{"compound": "V3Ni5Pt4", "space_group": "I-4m2", "method": "DFT-r2SCAN", "mean atomic volume [Å^3/atom]": 13}
{"compound": "V₃NiSb₄", "space_group": "#28", "method": "DFT-r2SCAN", "mean atomic volume [Å^3/atom]": 20}
{"compound": "Mn₂BeP₂", "space_group": "#72", "method": "DFT-r2SCAN", "mean atomic volume [Å^3/atom]": 17}
{"compound": "CrAs₂O₇", "space_group": "#14", "method": "r2SCAN+U", "mean atomic volume [Å^3/atom]": 15}
{"compound": "CdB₂O₄", "space_group": "#14", "method": "DFT-HSE06", "mean atomic volume [Å^3/atom]": 11}
{"compound": "BaHfSe3", "space_group": "R-3c", "method": "r2SCAN+rVV10", "mean atomic volume [Å^3/atom]": 28}
{"compound": "Ba2Zn3As2O2", "space_group": "I4/mmm", "method": "DFT-r2SCAN", "mean atomic volume [Å^3/atom]": 19}
{"compound": "RbSn₂Cl₅", "space_group": "#140", "method": "DFT-r2SCAN", "mean atomic volume [Å^3/atom]": 30}
{"compound": "MgSiF₆", "space_group": "#87", "method": "r2SCAN0", "mean atomic volume [Å^3/atom]": 12}
{"compound": "CsPaSe3", "space_group": "Pm-3m", "method": "DFT-PBEsol", "mean atomic volume [Å^3/atom]": 33}
{"compound": "Fe₃O₅(OH)", "space_group": "#36", "method": "r2SCAN+U", "mean atomic volume [Å^3/atom]": 11}
{"compound": "MoNi", "space_group": "#51", "method": "DFT-r2SCAN", "mean atomic volume [Å^3/atom]": 13}
{"compound": "KV₃O₆", "space_group": "#15", "method": "r2SCAN+U", "mean atomic volume [Å^3/atom]": 14}
{"compound": "CoBe3", "space_group": "Pm-3m", "method": "DFT-r2SCAN", "mean atomic volume [Å^3/atom]": 8}
{"compound": "Sc₇As₉", "space_group": "#225", "method": "DFT-r2SCAN", "mean atomic volume [Å^3/atom]": 21}
{"compound": "Fe₅Si₃", "space_group": "#166", "method": "DFT-r2SCAN", "mean atomic volume [Å^3/atom]": 10, "experiment": "Fe5Si3 (P63/mcm): volume = 11.58 Å³/atom (diffraction)"}
{"compound": "Y6OsCd2", "space_group": "Immm", "method": "DFT-r2SCAN", "mean atomic volume [Å^3/atom]": 28}
{"compound": "AgBiSeBr2", "space_group": "Cmcm", "method": "HSE06+D3", "mean atomic volume [Å^3/atom]": 26}
{"compound": "KAgS2", "space_group": "P4/mbm", "method": "HSEsol", "mean atomic volume [Å^3/atom]": 24}
{"compound": "NaAu3Te2", "space_group": "P-3m1", "method": "HSEsol", "mean atomic volume [Å^3/atom]": 30}
{"compound": "ThRu₂Sn", "space_group": "#225", "method": "DFT-r2SCAN", "mean atomic volume [Å^3/atom]": 19}
{"compound": "ErTmN₂", "space_group": "#166", "method": "DFT-PBEsol", "mean atomic volume [Å^3/atom]": 14}
{"compound": "Pb₂Mg₅Se₇", "space_group": "#166", "method": "DFT-r2SCAN", "mean atomic volume [Å^3/atom]": 23}
{"compound": "CuScS₂", "space_group": "#1", "method": "DFT-r2SCAN", "mean atomic volume [Å^3/atom]": 18, "experiment": "CuScS2 (P3m1): volume = 18.40 Å³/atom (diffraction)"}